formula	symmetry	case	expt.	theory	remark	result
spinel Sn₃N₄	Fd3̄m	-	band gap 1.55 eV (γ, spinel)	GGA-PBE	-	calculated energy band gap 0.3 eV
wurtzite HgTe	P63mc	-	HgTe (zinc blende, F-43m): highest zone-centre phonon 116 cm⁻¹ (film, 1.5 K, resonant Raman scattering)	PBE+D3(BJ)	without LO-TO splitting	highest optical phonon frequency at Γ 136 1/cm
hexagonal ZnS	-	B4-type starting model	volume 19.81 Å³/atom (diffraction)	optB88-vdW	-	atomic volume 20 Å3/atom
NbWCN	Pmm2	-1.5% biaxial strain parallel to (010)	-	r²SCAN	-	atomic volume 10 Å3/atom
MoCoCdAl₉	P6̄m2	-	-	GGA-PBE	doubtful: the average over energy may be far from the value at the Fermi level itself, and can even change the other way	D(E) averaged from about 0.4 eV below to about 0.4 eV above EF 0.476 states/eV per atom
InGa3Te4	P3m1	-	-	PET-MAD-S 1.6+D3(BJ) (machine-learned potential)	-	atomic volume 31 Å3/atom
LaYTi₂O₆	P4/mmm	-	-	MACE-MPA-0 (machine-learned potential)	-	VRH shear modulus G 77.61 GPa; Young's modulus (Voigt–Reuss–Hill average) 207.3 GPa; elastic stiffness coefficient c11 354.5 GPa; elastic stiffness coefficient c12 144.1 GPa; elastic stiffness coefficient c13 133.1 GPa; elastic stiffness coefficient c33 362.4 GPa
Cd₂SnS₂Te	Imm2	-	-	LAK	doubtful: it includes the strain energy of another functional's geometry	formation energy -0.4 eV/atom